Calculated properties

crystal & space group & system & functional & remark & result & expt. \\
\hline
In6GaAlAs8 & Pm & - & PET-OMAD-S (machine-learned potential) & - & shear modulus (Hill average) 25.93 GPa; Young's modulus (Hill average) 67.15 GPa & - \\
orthorhombic Ga2NP & #26 & - & PBE & - & shear modulus (Hill average) 66.10 GPa; Young's modulus (Hill average) 164.8 GPa; Poisson's ratio (Hill average) 0.246; Vickers hardness (empirical estimate) 9.981 GPa; longitudinal speed of sound in a polycrystal 6.383 km/s; transverse speed of sound in a polycrystal 3.704 km/s & - \\
hexagonal NiAlCo2 & #187 & - & EAM (force field) & doubtful: it relaxed to a cell whose proportions differ from the given one's by over 8% & shear modulus (Hill average) 43.80 GPa; Young's modulus (Hill average) 117.2 GPa; elastic constant C11 187.2 GPa; elastic constant C12 103.0 GPa; elastic constant C13 74.27 GPa; elastic constant C33 205.3 GPa & - \\
orthorhombic Na6SbPTe8 & #38 & - & PET-OMat-S (machine-learned potential) & - & shear modulus (Hill average) 5.46 GPa; Young's modulus (Hill average) 14.80 GPa; Poisson's ratio (Hill average) 0.354; longitudinal speed of sound in a polycrystal 2.369 km/s; transverse speed of sound in a polycrystal 1.125 km/s; elastic Debye temperature 119.3 K & - \\
wurtzite SiGe & P63mc & - & PBE & - & shear modulus (Hill average) 55.08 GPa; Young's modulus (Hill average) 132.7 GPa; energy relative to the R3 structure -131.3 meV/atom; Poisson's ratio (Hill average) 0.204; Vickers hardness (empirical estimate) 8.318 GPa & - \\
rhombohedral PbHgO3 & #155 & - & SevenNet-l3i5 (machine-learned potential) & - & shear modulus (Hill average) 21.06 GPa; Young's modulus (Hill average) 59.24 GPa; elastic constant C11 159.9 GPa; elastic constant C12 117.9 GPa; elastic constant C13 74.55 GPa; elastic constant C33 124.0 GPa & - \\
rhombohedral Ti2NP & #166 & - & PET-OMat-S (machine-learned potential) & - & shear modulus (Hill average) 103.3 GPa; Young's modulus (Hill average) 262.7 GPa; elastic constant C11 304.2 GPa; elastic constant C12 110.5 GPa; elastic constant C13 145.7 GPa; elastic constant C33 313.4 GPa & - \\
cubic perovskite NaSbO3 & - & - & MACE-MPA-0 (machine-learned potential) & - & shear modulus (Hill average) 99.61 GPa; Young's modulus (Hill average) 244.3 GPa; energy relative to the Pnma structure 70.95 meV/atom; Poisson's ratio (Hill average) 0.226; longitudinal speed of sound in a polycrystal 7.405 km/s; transverse speed of sound in a polycrystal 4.405 km/s & - \\
cubic ordered Sn0.375Ge0.625 & #215 & - & MACE-MPA-0 (machine-learned potential) & - & shear modulus (Hill average) 21.57 GPa; Young's modulus (Hill average) 56.98 GPa; elastic constant C11 72.43 GPa; elastic constant C12 43.14 GPa; elastic constant C44 27.97 GPa; Poisson's ratio (Hill average) 0.321 & - \\
tetragonal Ag2Li2SeTe & #99 & - & PBEsol & - & shear modulus (Hill average) 15.82 GPa; Young's modulus (Hill average) 42.31 GPa; elastic constant C11 80.40 GPa; elastic constant C12 16.15 GPa; elastic constant C13 33.11 GPa & - \\
Fe2Co3Au3 & P-4m2 & - & EAM (force field) & - & shear modulus (Hill average) 44.78 GPa; Young's modulus (Hill average) 123.1 GPa; elastic constant C11 193.1 GPa; elastic constant C12 151.2 GPa; elastic constant C13 147.7 GPa; elastic constant C33 199.0 GPa & - \\
rhombohedral AlP & #166 & - & PBEsol & - & shear modulus (Hill average) 41.25 GPa; Young's modulus (Hill average) 105.0 GPa; elastic constant C11 138.1 GPa; elastic constant C12 47.91 GPa; elastic constant C13 36.57 GPa & - \\
HgZnS2 & P3m1 & - & PBEsol & - & shear modulus (Hill average) 22.40 GPa; Young's modulus (Hill average) 60.42 GPa; elastic constant C11 91.91 GPa; elastic constant C12 51.05 GPa; elastic constant C13 48.18 GPa & - \\
cubic SnS & #225 & same cell size and shape as SnSe & PBE & - & shear modulus (Hill average) 25.04 GPa; Young's modulus (Hill average) 60.07 GPa; elastic constant C11 77.98 GPa; elastic constant C12 11.00 GPa; elastic constant C44 20.58 GPa; Poisson's ratio (Hill average) 0.200 & unstrained SnS (Pnma): shear modulus 14.5 GPa (ultrasonic pulse echo), Young's modulus 39.6 GPa (ultrasonic pulse echo), Poisson's ratio 0.37 (ultrasonic pulse echo) \\
hexagonal HfSiC2 & #186 & - & PET-MAD-S 1.6 (machine-learned potential) & - & shear modulus (Hill average) 70.91 GPa; Young's modulus (Hill average) 185.5 GPa; elastic constant C11 280.3 GPa; elastic constant C12 95.55 GPa; elastic constant C13 89.85 GPa; elastic constant C33 343.9 GPa & - \\
trigonal ordered ZrS0.5Se1.5 & #156 & same cell size and shape as Sn2SSe3 & PBE+D3(BJ) & - & shear modulus (Hill average) 23.93 GPa; Young's modulus (Hill average) 57.07 GPa; elastic constant C11 104.2 GPa; elastic constant C12 17.65 GPa; elastic constant C13 7.28 GPa & - \\
trigonal Pb2GeGa5 & #156 & - & PET-MAD-S 1.6 (machine-learned potential) & - & shear modulus (Hill average) 15.30 GPa; Young's modulus (Hill average) 41.60 GPa; elastic constant C11 72.31 GPa; elastic constant C12 39.44 GPa; elastic constant C13 32.98 GPa; elastic constant C33 89.51 GPa & - \\
orthorhombic GeScBiTe4 & #67 & - & PET-OMat-S (machine-learned potential) & - & shear modulus (Hill average) 22.69 GPa; Young's modulus (Hill average) 58.01 GPa; highest zone-centre vibration of the computed cell 228.0 cm⁻¹; energy relative to the I-4m2 order -6.298 meV/atom; Poisson's ratio (Hill average) 0.278; longitudinal speed of sound in a polycrystal 3.454 km/s & - \\
tetragonal SnLiKN2 & #115 & - & PET-OMat-S (machine-learned potential) & - & shear modulus (Hill average) 21.27 GPa; Young's modulus (Hill average) 56.16 GPa; elastic constant C11 120.9 GPa; elastic constant C12 32.35 GPa; elastic constant C13 23.94 GPa; elastic constant C33 78.39 GPa & - \\
orthorhombic TaTiSi & #46 & - & MACE-MPA-0 (machine-learned potential) & - & shear modulus (Hill average) 94.26 GPa; Young's modulus (Hill average) 240.2 GPa; Poisson's ratio (Hill average) 0.274; longitudinal speed of sound in a polycrystal 5.811 km/s; transverse speed of sound in a polycrystal 3.241 km/s; elastic Debye temperature 427.7 K & - \\
Ge3Si7 & R3m & - & Tersoff (force field) & - & shear modulus (Hill average) 54.29 GPa; Young's modulus (Hill average) 135.8 GPa; elastic constant C11 172.7 GPa; elastic constant C12 55.53 GPa; elastic constant C13 44.82 GPa; elastic constant C33 180.8 GPa & - \\
zinc-blende ZnS & - & - & Stillinger-Weber (force field) & - & shear modulus (Hill average) 21.83 GPa; Young's modulus (Hill average) 59.96 GPa; elastic constant C11 104.5 GPa; elastic constant C12 66.13 GPa; elastic constant C44 23.80 GPa & shear modulus 32.3 GPa (sphalerite), Young's modulus 74.5 GPa (zinc blende), C11 104 GPa (cubic, single crystal), C12 65.34 GPa (β, single crystal), C44 44.8 GPa (zincblende) \\
trigonal Sn2NiAu & #156 & - & PET-OMat-S (machine-learned potential) & - & shear modulus (Hill average) 29.72 GPa; Young's modulus (Hill average) 80.25 GPa; elastic constant C11 114.5 GPa; elastic constant C12 73.39 GPa; elastic constant C13 70.88 GPa; elastic constant C33 148.4 GPa & - \\
rhombohedral BiSbSeTe2 & #160 & - & PET-OMat-S+D3(BJ) (machine-learned potential) & - & shear modulus (Hill average) 22.00 GPa; Young's modulus (Hill average) 56.53 GPa; elastic constant C11 81.97 GPa; elastic constant C12 25.84 GPa; elastic constant C13 32.99 GPa; elastic constant C33 52.23 GPa & - \\
CsCl-type InLa & Pm-3m & - & PET-OMat-S (machine-learned potential) & - & shear modulus (Hill average) 14.76 GPa; Young's modulus (Hill average) 40.05 GPa; elastic constant C11 51.32 GPa; elastic constant C12 44.19 GPa; elastic constant C44 33.98 GPa; Poisson's ratio (Hill average) 0.357 & - \\
rhombohedral Sc2SrB2O7 & #155 & - & MACE-MPA-0+D3(BJ) (machine-learned potential) & - & shear modulus (Hill average) 17.57 GPa; Young's modulus (Hill average) 48.79 GPa; elastic constant C11 103.8 GPa; elastic constant C12 50.00 GPa; elastic constant C13 51.72 GPa; elastic constant C33 153.3 GPa & - \\
monoclinic BeInN & #14 & - & PET-MAD-S 1.6 (machine-learned potential) & - & shear modulus (Hill average) 43.27 GPa; Young's modulus (Hill average) 107.1 GPa; Poisson's ratio (Hill average) 0.237; longitudinal speed of sound in a polycrystal 4.749 km/s; transverse speed of sound in a polycrystal 2.787 km/s; elastic Debye temperature 384.5 K & - \\
Al & - & initial symmetry I4/mmm & EAM (force field) & - & shear modulus (Hill average) 29.43 GPa; Young's modulus (Hill average) 78.43 GPa; elastic constant C11 112.7 GPa; elastic constant C12 60.75 GPa; elastic constant C44 32.00 GPa; energy relative to the fcc structure 0.00 meV/atom & shear modulus 26 GPa (typical value), Young's modulus 69 GPa (293 K), C11 108 GPa (fcc), C12 62.6 GPa (single crystal, 293 K, ultrasonic), C44 28 GPa (fcc, single crystal, 300 K, literature measurements) \\
ilmenite-type MgSnO3 & R-3 & - & PBEsol & - & shear modulus (Hill average) 77.91 GPa; Young's modulus (Hill average) 199.4 GPa; elastic constant C11 287.2 GPa; elastic constant C12 123.2 GPa; elastic constant C13 81.83 GPa & - \\
monoclinic Hf8C3N3 & #8 & Cm ordered phase, 67% dissimilar pairs & SevenNet-0 (machine-learned potential) & - & shear modulus (Hill average) 87.21 GPa; Young's modulus (Hill average) 229.3 GPa; energy relative to the C2/m order with 33% unlike pairs -26.05 meV/atom; Poisson's ratio (Hill average) 0.315; longitudinal speed of sound in a polycrystal 5.008 km/s; transverse speed of sound in a polycrystal 2.604 km/s & - \\
tetragonal Al7Sn & #123 & same cell size and shape as GaAl7 & PET-OMAD-S (machine-learned potential) & - & shear modulus (Hill average) 30.55 GPa; Young's modulus (Hill average) 83.15 GPa; elastic constant C11 146.8 GPa; elastic constant C12 70.78 GPa; elastic constant C13 83.14 GPa; elastic constant C33 129.1 GPa & - \\
monoclinic SnZr5N6 & #12 & - & PET-OMat-S (machine-learned potential) & - & shear modulus (Hill average) 88.09 GPa; Young's modulus (Hill average) 228.8 GPa; Poisson's ratio (Hill average) 0.298; longitudinal speed of sound in a polycrystal 6.563 km/s; transverse speed of sound in a polycrystal 3.518 km/s; elastic Debye temperature 499.9 K & - \\